First-principles data

WMoO6 [Cmmm, orthorhombic], pressure: 15 GPa by r²SCAN -> average volume per atom 13.9 Å³/atom
SiGe7 [Cm], +2% biaxial strain in the (010) plane by GFN1-xTB (tight binding) -> average volume per atom 24.7 Å³/atom
Fe2AlB2 MAB phase, -1% (100) biaxial strain by PBE -> average volume per atom 9.0 Å³/atom [experimental value: unstrained Fe2AlB2 (Cmmm): volume 9.28 Å³/atom (diffraction)]
InNbS2Se2 [Pm], +0.75% uniaxial strain along [001] by rev-vdW-DF2 -> average volume per atom 24.3 Å³/atom
Y2BiAlO6 [Fm-3m, cubic] by PET-OMat-S (machine-learned potential) -> average volume per atom 13.5 Å³/atom
tetragonal scheelite BiVO4 by PBE+U -> average volume per atom 13.2 Å³/atom [experimental value: BiVO4 (Pbcn): volume 13.46 Å³/atom (diffraction)]
Au3Cu5In8 [P-3m1, trigonal] by SevenNet-0 (machine-learned potential) -> average volume per atom 20.6 Å³/atom
BaCo2CN [Fmmm, orthorhombic], +3% (001) biaxial strain by PBEsol -> average volume per atom 17.2 Å³/atom
MgZn2O3 [Cmc21, orthorhombic] by PET-OMAD-S+D3(BJ) (machine-learned potential) -> average volume per atom 11.6 Å³/atom
ZnSnO2 [P4mm, tetragonal], pressure: 2 GPa by SevenNet-l3i5+D3(BJ) (machine-learned potential) -> average volume per atom 15.2 Å³/atom
NbMoRuCo [Pmmm, orthorhombic], -1.2% (001) biaxial strain by PBEsol -> average volume per atom 13.9 Å³/atom
Li2PdH4 [I4/mmm, tetragonal], +1.5% (001) biaxial strain by MACE-MPA-0 (machine-learned potential) -> average volume per atom 10.1 Å³/atom
Li2PdO2 [Immm, orthorhombic], +1% (100) biaxial strain by PBE -> average volume per atom 10.8 Å³/atom [experimental value: unstrained Li2PdO2 (Immm): volume 10.41 Å³/atom (diffraction)]
Hf3Cr2InGa5 [Pmmn, orthorhombic] by PBE -> average volume per atom 17.0 Å³/atom
LaAlGe [I41md, tetragonal] by PET-MAD-S 1.6 (machine-learned potential) -> average volume per atom 23.7 Å³/atom [experimental value: volume 23.23 Å³/atom (diffraction)]
YScO3 [R3c, rhombohedral] by SevenNet-0 (machine-learned potential) -> average volume per atom 13.3 Å³/atom
NiCu [Pmmn] by PBEsol -> average volume per atom 10.9 Å³/atom
CdMg2CuO4 [Pm, monoclinic] by PBEsol -> average volume per atom 12.7 Å³/atom
In4GaSb5 [R3m, rhombohedral] by vdW-DF -> average volume per atom 37.7 Å³/atom
InVTe4 [P-6m2, hexagonal], ferromagnetic configuration by PBE+D3(BJ) -> average volume per atom 26.9 Å³/atom
ScBN2 [C2/m, monoclinic] by rev-vdW-DF2 -> average volume per atom 9.2 Å³/atom
Ta3NbO10 [Amm2, orthorhombic], +1% uniaxial deformation along [100] by CHGNet 0.3.0 (machine-learned potential) -> average volume per atom 18.1 Å³/atom
Li6Cl5I [Cmmm, orthorhombic] by PBEsol -> average volume per atom 18.2 Å³/atom
β-brass (CuZn) [Pm-3m] by PBEsol -> average volume per atom 12.4 Å³/atom [experimental value: volume 12.77 Å³/atom (diffraction)]
AgCrVO5 [Pmn21, orthorhombic] by PBE+U -> average volume per atom 13.5 Å³/atom
WTi3C4 [R-3m], -0.8% biaxial strain in the (10-10) plane by PET-OMAD-S (machine-learned potential) -> average volume per atom 9.8 Å³/atom
MgCd2ZnS4 [P3m1, trigonal], -3.6% uniaxial deformation along [11-20] by PBEsol -> average volume per atom 22.5 Å³/atom
Li3Ga [Fm-3m, cubic] by r²SCAN -> average volume per atom 15.9 Å³/atom
BaPbHf2O6 [P4/mmm, tetragonal] by PBEsol -> average volume per atom 14.3 Å³/atom
Ga2SeS [P3m1, trigonal], +3% uniaxial deformation along [1-100] by SevenNet-l3i5+D3(BJ) (machine-learned potential) -> average volume per atom 23.3 Å³/atom
Sn5GeSi10 [P2, monoclinic], +1% (100) biaxial strain by PET-MAD-S 1.6 (machine-learned potential) -> average volume per atom 24.8 Å³/atom
HgZn5Se6 [Pm, monoclinic], +1% (001) biaxial strain by r²SCAN -> average volume per atom 24.1 Å³/atom